Simulation summary

PET-OMAD-S+D3(BJ) (machine-learned potential) run on MgCd2S3 (space group P63mc) finished: modulus of rigidity (Hill average) = 15.22 GPa, E_Hill = 42.27 GPa, c11 = 84.65 GPa, c12 = 56.87 GPa, c13 = 47.81 GPa, c33 = 92.87 GPa
SevenNet-l3i5 (machine-learned potential) run on Ba2SnRuO6 (space group Fm-3m) finished: modulus of rigidity (Hill average) = 69.80 GPa, E_Hill = 181.2 GPa, c11 = 242.3 GPa, c12 = 102.8 GPa, c44 = 69.83 GPa, ν (Hill average) = 0.298
PBEsol+D3 run on cubic CsSnBr3 (space group Pm-3m) finished: modulus of rigidity (Hill average) = 12.82 GPa, E_Hill = 33.19 GPa, c11 = 61.95 GPa, c12 = 9.41 GPa, c44 = 7.57 GPa, ν (Hill average) = 0.294
r²SCAN run on bcc cobalt (remark: doubtful: the cell is unstable against strain in DFT) finished: modulus of rigidity (Hill average) = 100.9 GPa, E_Hill = 259.4 GPa, ν (Hill average) = 0.286, longitudinal sound velocity v_l (polycrystalline) = 6.138 km s⁻¹, isotropic aggregate V_S = 3.362 km s⁻¹, Debye temperature from elastic constants = 502.4 K [experiment: Co (P63/mmc): shear modulus = 79.3 GPa, Young's modulus = 211 GPa (modulus in tension), transverse speed of sound = 3 km/s, Debye temperature = 445 K (compiled low-temperature limit); Co (hcp, P63/mmc): longitudinal speed of sound = 5730 m/s (293 K); Co (phase not stated): Poisson's ratio = 0.31 (polycrystal, derived from measured elastic moduli)]